ordered SiSe0.5S1.5 (P-3m1, no. 164); DFT-LDA; volume: 18.4 Å³/atom
Fe2PbS4 (I4/m, no. 87); hybrid DFT (HSE06); volume: 23.9 Å³/atom
zinc-blende CoN, under 3 GPa pressure; AM05; volume: 9.1 Å³/atom
Al2Rh3Fe (P4/mmm, no. 123), ε_[100] = -3%, uniaxial; SevenNet-l3i5 (machine-learned potential); volume: 13.2 Å³/atom
ordered Ta0.25Nb0.75 (P2/m, no. 10); optB88-vdW; volume: 18.2 Å³/atom
InTe (Fm-3m, no. 225), ε_[111] = -3%, uniaxial; BLYP; volume: 33.8 Å³/atom; vs expt.: unstrained InTe (Fm-3m): volume = 29.22 Å³/atom (diffraction)
PdMoTi4 (P4/mmm, no. 123); EAM (force field); volume: 17.0 Å³/atom
stannite SnCdCu2Se4 (I-42m, no. 121); CHGNet 0.3.0 (machine-learned potential); volume: 25.4 Å³/atom; vs expt.: volume = 24.26 Å³/atom (diffraction)